Computed values

Crystal  Space group  System  expt.  Functional  Average volume per atom [Å³/atom]
C2H6Cl5SeTa  Cmc21  -1% biaxial strain in the (001) plane  -  HSE06+D3  17.9
Hg3TeSe2  Cmc21  -1% uniaxial strain along [001]  -  Stillinger-Weber (force field)  29.8
Sn5C4O  R-3m  -  -  HSE  13.8
Cs2NiRhS4  P2/c  -3% uniaxial strain along [010]  -  SevenNet-l3i5 (machine-learned potential)  22.8
As2TeSeBr2  Pm  Pm ordering, 62% unlike pairs  -  rVV10  30.0
KBe2BO3F2  R-3c  -  volume 11.75 Å³/atom (291 K, diffraction)  r²SCAN  11.6
ZrMo2O8  C2/m  +1.6% uniaxial strain parallel to [001]  unstrained ZrMo2O8 (C2/c): volume 13.00 Å³/atom (diffraction)  r2SCAN+D3(BJ)  14.7
SiH4  I-43m  -1.6% equibiaxial strain in (111)  -  DFT-LDA  10.3
CaCuAs  P-62m  -  -  rMS-RPBEl  19.3
Pt2SbN3  P21  -  -  GGA-PBEsol  14.5
Hf4NbS8Te2  P3m1  +2% uniaxial strain parallel to [11-20]  -  r2SCAN+rVV10  23.6
Ca2C  Fm-3m  -  -  GGA-PBEsol  20.0
LuV2  P6/mmm  -  -  MS-PBEl  17.8
Zn3Hg2S4Te  Imm2  -1.6% biaxial strain in the (001) plane  -  GGA-PBEsol  22.9
La2SnBr2  R-3m  -2% equibiaxial strain in (0001)  -  rVV10  35.4
Nb10Pb7  P-31m  -1.6% biaxial strain in the (0001) plane  -  r²SCAN  21.0
Ta3Co2Mo4  P-3m1  -  -  EAM (force field)  15.5
Sc5Sb  Cmmm  external pressure of 0.5 GPa  -  GGA-PBEsol  22.2
CrBiSe2  R-3m  -  -  GGA-PBEsol  23.7
L10 TiRh  -  +2% equibiaxial strain in (001)  unstrained TiRh (P4/mmm): volume 14.95 Å³/atom (diffraction)  CHGNet 0.3.0 (machine-learned potential)  15.1
Hf2NbSe3Te3  P3m1  -  -  rev-vdW-DF2  26.0
Ga6AlAsSb6  R3m  -  -  PET-OMAD-S (machine-learned potential)  27.8
SbP3Se6  P21/m  -  -  PET-OMat-S+D3(BJ) (machine-learned potential)  23.3
CaF2  P63/mmc  external pressure of 4 GPa  CaF2 (Fm-3m) at ambient pressure: volume 13.59 Å³/atom (298 K, diffraction)  r²SCAN  11.4
Sr2CdH6  I4/mmm  -  -  r²SCAN  12.9
OsNi12Ga3  P4/mmm  -  -  r²SCAN  11.1
C4H16B5NO11  P1  -1.5% equibiaxial strain in (001)  unstrained C4H16B5NO11 (P1): volume 9.50 Å³/atom (120 K, diffraction)  r2SCAN+rVV10  8.9
RhCo7  P-6m2  +1.2% equibiaxial strain in (11-20)  -  PET-OMat-S (machine-learned potential)  11.5
Ti2Fe2Rh2SiAl  P-4m2  -  -  r²SCAN  12.8
CaB2S4  Cccm  -  -  GGA-PBEsol  17.4
Ca2TlGaN2  P4mm  -  -  SCAN  17.3
montroydite (HgO)  Pnma  +0.75% uniaxial strain parallel to [100]  unstrained HgO (Pnma): volume 16.07 Å³/atom (diffraction)  rev-vdW-DF2  16.7